First-principles data

MACE-MPA-0+D3(BJ) (machine-learned potential) run on MoSTe (Pmmn), sheet, 1 layer finished: energy of cleavage = 0.6 J/m^2
PBEsol run on ScCoP (P31m), neutral Co vacancy, 27-atom cell, from the pure elements finished: formation enthalpy = 1.4 eV
r2SCAN run on CuAl2-type FeGe₂, Cu at the Ge position, 1 out of 16 finished: substitution energy E_sub = 0.4 eV
PBEsol run on BaSrSe₂O₆ (R-3, rhombohedral), neutral Se interstitial, relative to the pure elements, supercell of 30 atoms finished: formation enthalpy = 1.6 eV
PET-OMAD-S (machine-learned potential) run on Cu₅P₂ (Ibam, orthorhombic) finished: cell volume per atom = 12 Å³ per atom
WC run on La₂Mn₂O₃Se₂ (I4/mmm, tetragonal), (1 0 0) slab, 4.0 Å thin film (remark: not the ground state) finished: ionisation energy = 4.2 eV
r2SCAN-L run on SnTe2 (P63mc), Sb substituting for Te (site 1 of 2), 1 in 16 (remark: doubtful: it includes the strain energy of another functional's geometry) finished: substitution energy E_sub = 0.1 eV
HSE06 run on orthorhombic HgO, Co at the Hg position, 1 out of 16 finished: theoretical maximum gap around the Fermi energy = 1.625 eV, theoretical electronic gap between occupied and empty levels = 1.625 eV, net μ_spin per cell = 3 Bohr magnetons, highest spin moment of any atom = 2.553 Bohr magnetons; vs measured: undoped HgO (Pnma): band gap 2.2 eV (at an unstated temperature)
PBEsol run on Ta₂NbFe₈Ga (P3m1, trigonal), neutral Fe vacancy (site 3 of 4), 36 atoms per supercell (remark: doubtful: the cell isn't fully relaxed) finished: density of states N(E) averaged over approximately EF ± 0.4 eV = 1.081 states/eV per atom, DOS spin polarization near EF = 0.65 %, net μ_spin per cell = 4.867 Bohr magnetons, highest spin moment of any atom = 1.415 Bohr magnetons
PBEsol run on Tl2CS3 (C2/c) finished: cell volume per atom = 24 Å³ per atom
r2SCAN run on HfSn₂SiO₈ (I-4m2, tetragonal), Ga at the Si position, 1 out of 4 finished: a = 6.695 Å, unit cell dimension c = 6.452 Å, ⟨dNN⟩ (dopant site, 4-fold coordination) = 1.837 Å, per-atom volume change ΔV/V0 = 1.122 %
PET-OMat-S (machine-learned potential) run on ZrAgZn2 (Fm-3m), (110) surface, 4.5 Å film finished: E_surf = 1.1 J/m^2